Simulation summary

Within r²SCAN, LaBiTe [No. 62] is found to have a volume per atom of 33.3 Å³/atom.
LiFe2OF5 [No. 5] was studied in PBE+U, where its volume per atom equals 12.0 Å³/atom.
LiPt2 [P63/mmc] was studied in r²SCAN, where its volume per atom equals 16.7 Å³/atom. In the lab, LiPt2 (Fd-3m) shows a volume of 18.29 Å³/atom (diffraction).
Within r²SCAN, Mn2Be17 [No. 12] is found to have a volume per atom of 8.5 Å³/atom.